Calculated properties

Within HSE03, V6Mo3Al2Zn (Immm) is found to have a calculated energy band gap of 0.0 eV. Measurements on unstrained AgAlS2 (chalcopyrite, I-42d) find a band gap of 3.13 eV. Within PBEsol, AgAlS2 (R-3m) (-1.2% uniaxial strain parallel to [1-100]) is found to have a calculated energy band gap of 1.5 eV. Within HSE06, CsAlSi (P6_3/mmc) is found to have a calculated energy band gap of 0.5 eV. Within HISS+SOC, RbHgGaF6 (P312) is found to have a calculated energy band gap of 6.0 eV. SrBaNI (P-3m1) was studied in RS-DDH, where its calculated energy band gap equals 2.3 eV. NbVBr6 (I4/mmm) was studied in HSE06 (remark: doubtful), where its calculated energy band gap equals 1.2 eV. KBa2O6At (R-3) was studied in HSE06, where its calculated energy band gap equals 3.2 eV. Experiment gives CdTe (P63mc) a band gap of 1.47 eV (film, UV-Vis absorption). Within HSE06, wurtzite CdTe (P63mc) (+3% shear strain between [11-20] and [1-100]) is found to have a calculated energy band gap of 1.5 eV. As measured, MgZn2O3 (alloy, P63mc) has a band gap of 3.99 eV (film, optical transmission). Within HSE06, MgZn2O3 (I-4m2) (-1.5% (110) biaxial strain) is found to have a calculated energy band gap of 3.2 eV. ZrTi5O3 (P31m) was studied in EV93, where its calculated energy band gap equals 0.0 eV. Within HSE06, Ca2CdO3 (P-3m1) is found to have a calculated energy band gap of 3.9 eV. ZnZrNi2 (P4/mmm) (fixed MgZrNi2 cell) was studied in WC, where its calculated energy band gap equals 0.0 eV.